| Compound | Space group | Case | Theory | Result | experiment |
|---|---|---|---|---|---|
| La2NBrCl2 | Ima2, orthorhombic | temperature: 300 | Boltzmann equation in PET-MAD, on a structure that the potential relaxed and DFT didn't | mean lattice thermal conductivity κ_L at 300 K (BTE, machine learning potential) 1.13 W/(m K); BTE-calculated κ_latt in the direction of easiest heat flow at 300 K (ML interatomic potential) 2.08 W/(m K); LTC in the most thermally resistive direction at 300 K from the phonon Boltzmann equation with MLIP force constants 0.61 W/(m K); κ_L,max/κ_L,min at 300 K (MLIP, BTE) 3.42; average lattice thermal conductivity without isotope scattering at 300 K from the Boltzmann transport equation with a machine-learned interatomic potential 1.14 W/(m K); mean relative phonon linewidth at 300 K (BTE, machine-learning potential) 4.7 % | - |
| Sr3Cu2CN4 | P-4m2, tetragonal | temperature: 300 | Boltzmann equation in PET-MAD, on a structure that the potential relaxed and DFT didn't | mean lattice thermal conductivity κ_L at 300 K (BTE, machine learning potential) 3.46 W/(m K); BTE-calculated κ_latt in the direction of easiest heat flow at 300 K (ML interatomic potential) 4.72 W/(m K); LTC in the most thermally resistive direction at 300 K from the phonon Boltzmann equation with MLIP force constants 0.93 W/(m K); κ_L,max/κ_L,min at 300 K (MLIP, BTE) 5.10; average lattice thermal conductivity without isotope scattering at 300 K from the Boltzmann transport equation with a machine-learned interatomic potential 3.53 W/(m K); mean relative phonon linewidth at 300 K (BTE, machine-learning potential) 4.4 % | - |
| La2NBr2Cl | Ibam | temperature: 300 | Boltzmann equation in PET-MAD, on a structure that the potential relaxed and DFT didn't | mean lattice thermal conductivity κ_L at 300 K (BTE, machine learning potential) 1.55 W/(m K); BTE-calculated κ_latt in the direction of easiest heat flow at 300 K (ML interatomic potential) 2.79 W/(m K); LTC in the most thermally resistive direction at 300 K from the phonon Boltzmann equation with MLIP force constants 0.84 W/(m K); κ_L,max/κ_L,min at 300 K (MLIP, BTE) 3.33; average lattice thermal conductivity without isotope scattering at 300 K from the Boltzmann transport equation with a machine-learned interatomic potential 1.57 W/(m K); mean relative phonon linewidth at 300 K (BTE, machine-learning potential) 3.1 % | - |
| Pd2CaLi2O4 | C2/m, monoclinic | temperature: 300 | Boltzmann equation in PET-MAD, on a structure that the potential relaxed and DFT didn't | mean lattice thermal conductivity κ_L at 300 K (BTE, machine learning potential) 12.28 W/(m K); BTE-calculated κ_latt in the direction of easiest heat flow at 300 K (ML interatomic potential) 23.83 W/(m K); LTC in the most thermally resistive direction at 300 K from the phonon Boltzmann equation with MLIP force constants 4.48 W/(m K); κ_L,max/κ_L,min at 300 K (MLIP, BTE) 5.32; average lattice thermal conductivity without isotope scattering at 300 K from the Boltzmann transport equation with a machine-learned interatomic potential 12.68 W/(m K); mean relative phonon linewidth at 300 K (BTE, machine-learning potential) 2.1 % | - |
| Nb2Li2TeS3 | P3m1, trigonal | temperature: 300 | Boltzmann equation in PET-MAD, on a structure that the potential relaxed and DFT didn't | mean lattice thermal conductivity κ_L at 300 K (BTE, machine learning potential) 9.72 W/(m K); BTE-calculated κ_latt in the direction of easiest heat flow at 300 K (ML interatomic potential) 13.82 W/(m K); LTC in the most thermally resistive direction at 300 K from the phonon Boltzmann equation with MLIP force constants 1.53 W/(m K); κ_L,max/κ_L,min at 300 K (MLIP, BTE) 9.05; average lattice thermal conductivity without isotope scattering at 300 K from the Boltzmann transport equation with a machine-learned interatomic potential 9.91 W/(m K); mean relative phonon linewidth at 300 K (BTE, machine-learning potential) 1.3 % | - |
| BiAuO3 | Pnma | temperature: 300 | Boltzmann equation in PET-MAD, on a structure that the potential relaxed and DFT didn't | mean lattice thermal conductivity κ_L at 300 K (BTE, machine learning potential) 3.72 W/(m K); BTE-calculated κ_latt in the direction of easiest heat flow at 300 K (ML interatomic potential) 5.56 W/(m K); LTC in the most thermally resistive direction at 300 K from the phonon Boltzmann equation with MLIP force constants 2.41 W/(m K); κ_L,max/κ_L,min at 300 K (MLIP, BTE) 2.31; average lattice thermal conductivity without isotope scattering at 300 K from the Boltzmann transport equation with a machine-learned interatomic potential 3.72 W/(m K); mean relative phonon linewidth at 300 K (BTE, machine-learning potential) 2.1 % | - |
| PaCoSr2O6 | R-3, rhombohedral | temperature: 300 | Boltzmann equation in PET-MAD, on a structure that the potential relaxed and DFT didn't | mean lattice thermal conductivity κ_L at 300 K (BTE, machine learning potential) 4.02 W/(m K); BTE-calculated κ_latt in the direction of easiest heat flow at 300 K (ML interatomic potential) 4.05 W/(m K); LTC in the most thermally resistive direction at 300 K from the phonon Boltzmann equation with MLIP force constants 3.96 W/(m K); κ_L,max/κ_L,min at 300 K (MLIP, BTE) 1.02; average lattice thermal conductivity without isotope scattering at 300 K from the Boltzmann transport equation with a machine-learned interatomic potential 4.03 W/(m K); mean relative phonon linewidth at 300 K (BTE, machine-learning potential) 2.5 % | - |
| SnBaK2Te4 | I-42m, tetragonal | temperature: 300 | Boltzmann equation in PET-OMAD, on a structure that the potential relaxed and DFT didn't | mean lattice thermal conductivity κ_L at 300 K (BTE, machine learning potential) 0.34 W/(m K); BTE-calculated κ_latt in the direction of easiest heat flow at 300 K (ML interatomic potential) 0.41 W/(m K); LTC in the most thermally resistive direction at 300 K from the phonon Boltzmann equation with MLIP force constants 0.31 W/(m K); κ_L,max/κ_L,min at 300 K (MLIP, BTE) 1.33; average lattice thermal conductivity without isotope scattering at 300 K from the Boltzmann transport equation with a machine-learned interatomic potential 0.35 W/(m K); mean relative phonon linewidth at 300 K (BTE, machine-learning potential) 6.3 % | - |
| Cu2BeSiSe4 | I-42m | temperature: 300 | Boltzmann equation in PET-MAD, on a structure that the potential relaxed and DFT didn't | mean lattice thermal conductivity κ_L at 300 K (BTE, machine learning potential) 8.24 W/(m K); BTE-calculated κ_latt in the direction of easiest heat flow at 300 K (ML interatomic potential) 8.81 W/(m K); LTC in the most thermally resistive direction at 300 K from the phonon Boltzmann equation with MLIP force constants 7.11 W/(m K); κ_L,max/κ_L,min at 300 K (MLIP, BTE) 1.24; average lattice thermal conductivity without isotope scattering at 300 K from the Boltzmann transport equation with a machine-learned interatomic potential 8.39 W/(m K); mean relative phonon linewidth at 300 K (BTE, machine-learning potential) 1.4 % | - |
| lanthanum lutetium oxide (LaLuO3) | Pnma, orthorhombic | temperature: 300 | Boltzmann equation in PET-MAD, on a structure that the potential relaxed and DFT didn't | mean lattice thermal conductivity κ_L at 300 K (BTE, machine learning potential) 2.98 W/(m K); BTE-calculated κ_latt in the direction of easiest heat flow at 300 K (ML interatomic potential) 3.40 W/(m K); LTC in the most thermally resistive direction at 300 K from the phonon Boltzmann equation with MLIP force constants 2.57 W/(m K); κ_L,max/κ_L,min at 300 K (MLIP, BTE) 1.32; average lattice thermal conductivity without isotope scattering at 300 K from the Boltzmann transport equation with a machine-learned interatomic potential 2.99 W/(m K); mean relative phonon linewidth at 300 K (BTE, machine-learning potential) 4.0 % | - |
| Bi5NaTe8 | C2/m, monoclinic | temperature: 300 | Boltzmann equation in PET-MAD, on a structure that the potential relaxed and DFT didn't | mean lattice thermal conductivity κ_L at 300 K (BTE, machine learning potential) 0.60 W/(m K); BTE-calculated κ_latt in the direction of easiest heat flow at 300 K (ML interatomic potential) 0.98 W/(m K); LTC in the most thermally resistive direction at 300 K from the phonon Boltzmann equation with MLIP force constants 0.28 W/(m K); κ_L,max/κ_L,min at 300 K (MLIP, BTE) 3.49; average lattice thermal conductivity without isotope scattering at 300 K from the Boltzmann transport equation with a machine-learned interatomic potential 0.60 W/(m K); mean relative phonon linewidth at 300 K (BTE, machine-learning potential) 5.0 % | - |
| wolframite-type zinc tungstate | - | temperature: 300 | Boltzmann equation in PET-MAD, on a structure that the potential relaxed and DFT didn't | mean lattice thermal conductivity κ_L at 300 K (BTE, machine learning potential) 3.46 W/(m K); BTE-calculated κ_latt in the direction of easiest heat flow at 300 K (ML interatomic potential) 5.22 W/(m K); LTC in the most thermally resistive direction at 300 K from the phonon Boltzmann equation with MLIP force constants 2.01 W/(m K); κ_L,max/κ_L,min at 300 K (MLIP, BTE) 2.60; average lattice thermal conductivity without isotope scattering at 300 K from the Boltzmann transport equation with a machine-learned interatomic potential 3.48 W/(m K); mean relative phonon linewidth at 300 K (BTE, machine-learning potential) 3.3 % | thermal conductivity 3.17 W/(m K) (along b, 300 K, steady-state longitudinal heat flow) |
| UIn6O12 | R-3, rhombohedral | temperature: 300 | Boltzmann equation in PET-OMat, on a structure that the potential relaxed and DFT didn't | mean lattice thermal conductivity κ_L at 300 K (BTE, machine learning potential) 4.51 W/(m K); BTE-calculated κ_latt in the direction of easiest heat flow at 300 K (ML interatomic potential) 5.64 W/(m K); LTC in the most thermally resistive direction at 300 K from the phonon Boltzmann equation with MLIP force constants 3.95 W/(m K); κ_L,max/κ_L,min at 300 K (MLIP, BTE) 1.43; average lattice thermal conductivity without isotope scattering at 300 K from the Boltzmann transport equation with a machine-learned interatomic potential 4.51 W/(m K); mean relative phonon linewidth at 300 K (BTE, machine-learning potential) 3.1 % | - |
| LuLiS2 | R-3m, rhombohedral | temperature: 300 | Boltzmann equation in PET-MAD, on a structure that the potential relaxed and DFT didn't | mean lattice thermal conductivity κ_L at 300 K (BTE, machine learning potential) 2.92 W/(m K); BTE-calculated κ_latt in the direction of easiest heat flow at 300 K (ML interatomic potential) 3.73 W/(m K); LTC in the most thermally resistive direction at 300 K from the phonon Boltzmann equation with MLIP force constants 1.31 W/(m K); κ_L,max/κ_L,min at 300 K (MLIP, BTE) 2.86; average lattice thermal conductivity without isotope scattering at 300 K from the Boltzmann transport equation with a machine-learned interatomic potential 2.93 W/(m K); mean relative phonon linewidth at 300 K (BTE, machine-learning potential) 6.5 % | - |
| NbS2F2 | P-1, triclinic | temperature: 300 | Boltzmann equation in PET-MAD, on a structure that the potential relaxed and DFT didn't | mean lattice thermal conductivity κ_L at 300 K (BTE, machine learning potential) 10.83 W/(m K); average lattice thermal conductivity without isotope scattering at 300 K from the Boltzmann transport equation with a machine-learned interatomic potential 10.85 W/(m K); mean relative phonon linewidth at 300 K (BTE, machine-learning potential) 1.3 %; relative coherence contribution to the lattice thermal conductivity at 300 K (BTE, machine-learned potential) 1 %; Γ_4ph/Γ_total of heat-carrying modes (300 K, BTE, ML potential) 6 %; Λ at κ_cum/κ_L = 0.5 (MLP-based phonon BTE, 300 K) 52.4 nm | - |
| HgNa4P2 | R-3m, rhombohedral | temperature: 300 | Boltzmann equation in PET-MAD (on a structure that the potential relaxed and DFT didn't) | mean lattice thermal conductivity κ_L at 300 K (BTE, machine learning potential) 2.50 W/(m K); BTE-calculated κ_latt in the direction of easiest heat flow at 300 K (ML interatomic potential) 2.60 W/(m K); LTC in the most thermally resistive direction at 300 K from the phonon Boltzmann equation with MLIP force constants 2.40 W/(m K); κ_L,max/κ_L,min at 300 K (MLIP, BTE) 1.10; average lattice thermal conductivity without isotope scattering at 300 K from the Boltzmann transport equation with a machine-learned interatomic potential 2.50 W/(m K); mean relative phonon linewidth at 300 K (BTE, machine-learning potential) 4.1 % | - |
| Ga2In3AgO8 | R-3m, rhombohedral | temperature: 300 | Boltzmann equation in PET-MAD, on a structure that the potential relaxed and DFT didn't | mean lattice thermal conductivity κ_L at 300 K (BTE, machine learning potential) 12.52 W/(m K); BTE-calculated κ_latt in the direction of easiest heat flow at 300 K (ML interatomic potential) 14.53 W/(m K); LTC in the most thermally resistive direction at 300 K from the phonon Boltzmann equation with MLIP force constants 8.50 W/(m K); κ_L,max/κ_L,min at 300 K (MLIP, BTE) 1.71; average lattice thermal conductivity without isotope scattering at 300 K from the Boltzmann transport equation with a machine-learned interatomic potential 12.65 W/(m K); mean relative phonon linewidth at 300 K (BTE, machine-learning potential) 2.2 % | - |
| Al2SrGeO6 | Cmcm, orthorhombic | temperature: 300 | Boltzmann equation in PET-MAD, on a structure that the potential relaxed and DFT didn't | mean lattice thermal conductivity κ_L at 300 K (BTE, machine learning potential) 12.51 W/(m K); BTE-calculated κ_latt in the direction of easiest heat flow at 300 K (ML interatomic potential) 15.38 W/(m K); LTC in the most thermally resistive direction at 300 K from the phonon Boltzmann equation with MLIP force constants 7.75 W/(m K); κ_L,max/κ_L,min at 300 K (MLIP, BTE) 1.99; average lattice thermal conductivity without isotope scattering at 300 K from the Boltzmann transport equation with a machine-learned interatomic potential 12.68 W/(m K); mean relative phonon linewidth at 300 K (BTE, machine-learning potential) 1.1 % | - |
| AcGaO3 | Pm-3m, cubic | temperature: 300 | Boltzmann equation in PET-MAD (on a structure that the potential relaxed and DFT didn't) | mean lattice thermal conductivity κ_L at 300 K (BTE, machine learning potential) 6.40 W/(m K); BTE-calculated κ_latt in the direction of easiest heat flow at 300 K (ML interatomic potential) 6.40 W/(m K); LTC in the most thermally resistive direction at 300 K from the phonon Boltzmann equation with MLIP force constants 6.40 W/(m K); κ_L,max/κ_L,min at 300 K (MLIP, BTE) 1.00; average lattice thermal conductivity without isotope scattering at 300 K from the Boltzmann transport equation with a machine-learned interatomic potential 6.40 W/(m K); mean relative phonon linewidth at 300 K (BTE, machine-learning potential) 3.5 % | - |
| LaBa2SbO6 | R-3, rhombohedral | temperature: 300 | Boltzmann equation in PET-MAD, on a structure that the potential relaxed and DFT didn't | mean lattice thermal conductivity κ_L at 300 K (BTE, machine learning potential) 1.43 W/(m K); BTE-calculated κ_latt in the direction of easiest heat flow at 300 K (ML interatomic potential) 1.48 W/(m K); LTC in the most thermally resistive direction at 300 K from the phonon Boltzmann equation with MLIP force constants 1.41 W/(m K); κ_L,max/κ_L,min at 300 K (MLIP, BTE) 1.05; average lattice thermal conductivity without isotope scattering at 300 K from the Boltzmann transport equation with a machine-learned interatomic potential 1.43 W/(m K); mean relative phonon linewidth at 300 K (BTE, machine-learning potential) 4.3 % | - |
| SrTeS2 | P-42_1m, tetragonal | temperature: 300 | Boltzmann equation in PET-MAD (on a structure that the potential relaxed and DFT didn't) | mean lattice thermal conductivity κ_L at 300 K (BTE, machine learning potential) 1.10 W/(m K); BTE-calculated κ_latt in the direction of easiest heat flow at 300 K (ML interatomic potential) 1.50 W/(m K); LTC in the most thermally resistive direction at 300 K from the phonon Boltzmann equation with MLIP force constants 0.90 W/(m K); κ_L,max/κ_L,min at 300 K (MLIP, BTE) 1.76; average lattice thermal conductivity without isotope scattering at 300 K from the Boltzmann transport equation with a machine-learned interatomic potential 1.10 W/(m K); mean relative phonon linewidth at 300 K (BTE, machine-learning potential) 5.5 % | - |
| TiMg2GeO6 | R3, rhombohedral | temperature: 300 | Boltzmann equation in PET-MAD, on a structure that the potential relaxed and DFT didn't | mean lattice thermal conductivity κ_L at 300 K (BTE, machine learning potential) 10.54 W/(m K); BTE-calculated κ_latt in the direction of easiest heat flow at 300 K (ML interatomic potential) 11.45 W/(m K); LTC in the most thermally resistive direction at 300 K from the phonon Boltzmann equation with MLIP force constants 8.72 W/(m K); κ_L,max/κ_L,min at 300 K (MLIP, BTE) 1.31; average lattice thermal conductivity without isotope scattering at 300 K from the Boltzmann transport equation with a machine-learned interatomic potential 10.71 W/(m K); mean relative phonon linewidth at 300 K (BTE, machine-learning potential) 1.5 % | - |
| Li3AsSe4 | Pmn2_1, orthorhombic | temperature: 300 | Boltzmann equation in PET-MAD, on a structure that the potential relaxed and DFT didn't | mean lattice thermal conductivity κ_L at 300 K (BTE, machine learning potential) 1.44 W/(m K); BTE-calculated κ_latt in the direction of easiest heat flow at 300 K (ML interatomic potential) 1.79 W/(m K); LTC in the most thermally resistive direction at 300 K from the phonon Boltzmann equation with MLIP force constants 1.11 W/(m K); κ_L,max/κ_L,min at 300 K (MLIP, BTE) 1.62; average lattice thermal conductivity without isotope scattering at 300 K from the Boltzmann transport equation with a machine-learned interatomic potential 1.46 W/(m K); mean relative phonon linewidth at 300 K (BTE, machine-learning potential) 3.0 % | - |
| AgLa3SiTe7 | P63 | temperature: 300 | Boltzmann equation in PET-MAD, on a structure that the potential relaxed and DFT didn't | mean lattice thermal conductivity κ_L at 300 K (BTE, machine learning potential) 1.01 W/(m K); BTE-calculated κ_latt in the direction of easiest heat flow at 300 K (ML interatomic potential) 1.18 W/(m K); LTC in the most thermally resistive direction at 300 K from the phonon Boltzmann equation with MLIP force constants 0.93 W/(m K); κ_L,max/κ_L,min at 300 K (MLIP, BTE) 1.26; average lattice thermal conductivity without isotope scattering at 300 K from the Boltzmann transport equation with a machine-learned interatomic potential 1.03 W/(m K); mean relative phonon linewidth at 300 K (BTE, machine-learning potential) 1.8 % | - |
| Sc2BaSi2O8 | R-3, rhombohedral | temperature: 300 | Boltzmann equation in PET-MAD, on a structure that the potential relaxed and DFT didn't | mean lattice thermal conductivity κ_L at 300 K (BTE, machine learning potential) 1.96 W/(m K); BTE-calculated κ_latt in the direction of easiest heat flow at 300 K (ML interatomic potential) 2.55 W/(m K); LTC in the most thermally resistive direction at 300 K from the phonon Boltzmann equation with MLIP force constants 0.78 W/(m K); κ_L,max/κ_L,min at 300 K (MLIP, BTE) 3.27; average lattice thermal conductivity without isotope scattering at 300 K from the Boltzmann transport equation with a machine-learned interatomic potential 1.97 W/(m K); mean relative phonon linewidth at 300 K (BTE, machine-learning potential) 4.5 % | - |
| Cu3Li2KN2 | C2, monoclinic | temperature: 300 | Boltzmann equation in PET-MAD, on a structure that the potential relaxed and DFT didn't | mean lattice thermal conductivity κ_L at 300 K (BTE, machine learning potential) 2.43 W/(m K); BTE-calculated κ_latt in the direction of easiest heat flow at 300 K (ML interatomic potential) 2.66 W/(m K); LTC in the most thermally resistive direction at 300 K from the phonon Boltzmann equation with MLIP force constants 2.03 W/(m K); κ_L,max/κ_L,min at 300 K (MLIP, BTE) 1.31; average lattice thermal conductivity without isotope scattering at 300 K from the Boltzmann transport equation with a machine-learned interatomic potential 2.46 W/(m K); mean relative phonon linewidth at 300 K (BTE, machine-learning potential) 2.8 % | - |
| SnLaK | F-43m, cubic | temperature: 300, grain: 50 | Boltzmann equation in PET-MAD, on a structure that the potential relaxed and DFT didn't | mean lattice thermal conductivity κ_L at 300 K (BTE, machine learning potential) 2.01 W/(m K); BTE-calculated κ_latt in the direction of easiest heat flow at 300 K (ML interatomic potential) 2.01 W/(m K); LTC in the most thermally resistive direction at 300 K from the phonon Boltzmann equation with MLIP force constants 2.01 W/(m K); κ_L,max/κ_L,min at 300 K (MLIP, BTE) 1.00; average lattice thermal conductivity without isotope scattering at 300 K from the Boltzmann transport equation with a machine-learned interatomic potential 2.03 W/(m K); mean relative phonon linewidth at 300 K (BTE, machine-learning potential) 2.1 % | - |
| ReCuN2 | P6_3/mmc, hexagonal | temperature: 300 | Boltzmann equation in PET-MAD, on a structure that the potential relaxed and DFT didn't | mean lattice thermal conductivity κ_L at 300 K (BTE, machine learning potential) 90.60 W/(m K); BTE-calculated κ_latt in the direction of easiest heat flow at 300 K (ML interatomic potential) 95.51 W/(m K); LTC in the most thermally resistive direction at 300 K from the phonon Boltzmann equation with MLIP force constants 80.78 W/(m K); κ_L,max/κ_L,min at 300 K (MLIP, BTE) 1.18; average lattice thermal conductivity without isotope scattering at 300 K from the Boltzmann transport equation with a machine-learned interatomic potential 96.01 W/(m K); mean relative phonon linewidth at 300 K (BTE, machine-learning potential) 0.5 % | - |
| Sr2K3As3 | I4cm, tetragonal | temperature: 300 | Boltzmann equation in PET-MAD, on a structure that the potential relaxed and DFT didn't | mean lattice thermal conductivity κ_L at 300 K (BTE, machine learning potential) 1.06 W/(m K); BTE-calculated κ_latt in the direction of easiest heat flow at 300 K (ML interatomic potential) 1.26 W/(m K); LTC in the most thermally resistive direction at 300 K from the phonon Boltzmann equation with MLIP force constants 0.67 W/(m K); κ_L,max/κ_L,min at 300 K (MLIP, BTE) 1.87; average lattice thermal conductivity without isotope scattering at 300 K from the Boltzmann transport equation with a machine-learned interatomic potential 1.06 W/(m K); mean relative phonon linewidth at 300 K (BTE, machine-learning potential) 2.4 % | - |
| Sc2TeS2 | Immm, orthorhombic | temperature: 300 | Boltzmann equation in PET-OMAD (on a structure that the potential relaxed and DFT didn't) | mean lattice thermal conductivity κ_L at 300 K (BTE, machine learning potential) 5.80 W/(m K); BTE-calculated κ_latt in the direction of easiest heat flow at 300 K (ML interatomic potential) 6.70 W/(m K); LTC in the most thermally resistive direction at 300 K from the phonon Boltzmann equation with MLIP force constants 4.60 W/(m K); κ_L,max/κ_L,min at 300 K (MLIP, BTE) 1.45; average lattice thermal conductivity without isotope scattering at 300 K from the Boltzmann transport equation with a machine-learned interatomic potential 5.80 W/(m K); mean relative phonon linewidth at 300 K (BTE, machine-learning potential) 3.1 % | - |
| ZnMgNBr | Pmma, orthorhombic | temperature: 300 | Boltzmann equation in PET-MAD, on a structure that the potential relaxed and DFT didn't | mean lattice thermal conductivity κ_L at 300 K (BTE, machine learning potential) 3.29 W/(m K); BTE-calculated κ_latt in the direction of easiest heat flow at 300 K (ML interatomic potential) 5.42 W/(m K); LTC in the most thermally resistive direction at 300 K from the phonon Boltzmann equation with MLIP force constants 1.19 W/(m K); κ_L,max/κ_L,min at 300 K (MLIP, BTE) 4.55; average lattice thermal conductivity without isotope scattering at 300 K from the Boltzmann transport equation with a machine-learned interatomic potential 3.43 W/(m K); mean relative phonon linewidth at 300 K (BTE, machine-learning potential) 5.8 % | - |
| CaKAs | F-43m, cubic | temperature: 300 | Boltzmann equation in PET-MAD, on a structure that the potential relaxed and DFT didn't | mean lattice thermal conductivity κ_L at 300 K (BTE, machine learning potential) 1.93 W/(m K); BTE-calculated κ_latt in the direction of easiest heat flow at 300 K (ML interatomic potential) 1.93 W/(m K); LTC in the most thermally resistive direction at 300 K from the phonon Boltzmann equation with MLIP force constants 1.93 W/(m K); κ_L,max/κ_L,min at 300 K (MLIP, BTE) 1.00; average lattice thermal conductivity without isotope scattering at 300 K from the Boltzmann transport equation with a machine-learned interatomic potential 1.94 W/(m K); mean relative phonon linewidth at 300 K (BTE, machine-learning potential) 6.2 % | - |